## triclinic Ni₉O₁₀ [#2]
r2SCAN+U results
largest atomic moment: 1.66 μB
magnetisation: 0.00 T
lead of parallel spins over the best other order: -69 meV per magnetic atom

## tetragonal LaFeGe₃ [#107]
r²SCAN results
largest atomic moment: 1.71 μB
magnetisation: 0.14 T
size of the spin polarisation at Fermi level: 6 %
lead of parallel spins over the best other order: 47 meV per magnetic atom

## FeAl [P4/mmm]
r²SCAN results
largest atomic moment: 2.26 μB
magnetisation: 0.00 T
size of the spin polarisation at Fermi level: 0.00 %
lead of parallel spins over the best other order: -176 meV per magnetic atom
expt.: FeAl (Pm-3m): ordered moment 0 μB (for Fe)

## rhombohedral Fe₅Co₂ [#166]
OFR2 results
largest atomic moment: 2.78 μB
magnetisation: 2.44 T
size of the spin polarisation at Fermi level: 15 %
lead of parallel spins over the best other order: 136 meV per magnetic atom

## tetragonal Fe₈Pt [#139]
r²SCAN results
largest atomic moment: 2.91 μB
magnetisation: 2.37 T
size of the spin polarisation at Fermi level: 42 %
lead of parallel spins over the best other order: 195 meV per magnetic atom

## tetragonal MnSn₄ [#139]
r2SCAN+rVV10 results
largest atomic moment: 3.71 μB
size of the spin polarisation at Fermi level: 16 %
lead of parallel spins over the best other order: 35 meV per magnetic atom

## monoclinic Fe₃CoGa [#8]
r²SCAN results
largest atomic moment: 2.92 μB
magnetisation: 1.86 T
size of the spin polarisation at Fermi level: 25 %
lead of parallel spins over the best other order: 56 meV per magnetic atom

## cubic GdNiSb [#216]
r²SCAN results
largest atomic moment: 7.03 μB
magnetisation: 0.00 T
lead of parallel spins over the best other order: -5 meV per magnetic atom

## orthorhombic lanthanum chromium oxide
r²SCAN results
largest atomic moment: 2.33 μB
magnetisation: 0.00 T
lead of parallel spins over the best other order: -80 meV per magnetic atom
expt.: ordered moment 2.5 μB (orthorhombic perovskite, for Cr, neutron diffraction)

## orthorhombic CaTcO₃ [#62]
r²SCAN results
largest atomic moment: 1.53 μB
magnetisation: 0.00 T
lead of parallel spins over the best other order: -241 meV per magnetic atom

## orthorhombic Ta₃O₈ [#26]
HSE06 results
remark: the magnetic order is undecided
largest atomic moment: 0.79 μB
magnetisation: 0.00 T
lead of parallel spins over the best other order: -37 meV per magnetic atom

## CaVF5 [C2/c]
r²SCAN results
largest atomic moment: 1.50 μB
magnetisation: 0.00 T
lead of parallel spins over the best other order: -4.2 meV per magnetic atom

## cubic Y₄Sb₃ [#220]
r2SCAN+rVV10 results
largest atomic moment: 0.30 μB
magnetisation: 0.16 T
size of the spin polarisation at Fermi level: 27 %
lead of parallel spins over the best other order: 12 meV per magnetic atom

## orthorhombic TaPt [#51]
r²SCAN results
remark: the magnetic order is undecided
largest atomic moment: 0.25 μB
magnetisation: 0.00 T
size of the spin polarisation at Fermi level: 0.00 %
lead of parallel spins over the best other order: -3 meV per magnetic atom

## K2NiF4-type Sr₂FeO₄
r²SCAN results
remark: the magnetic order is undecided
largest atomic moment: 3.09 μB
magnetisation: 0.48 T
size of the spin polarisation at Fermi level: 32 %
lead of parallel spins over the best other order: 1 meV per magnetic atom
expt.: ordered moment 2.65 μB (for Fe, 1.8 K, neutron powder diffraction)

## cubic Ba₆NpO₈ [#225]
r²SCAN results
remark: the magnetic order is undecided
largest atomic moment: 2.58 μB
magnetisation: 0.00 T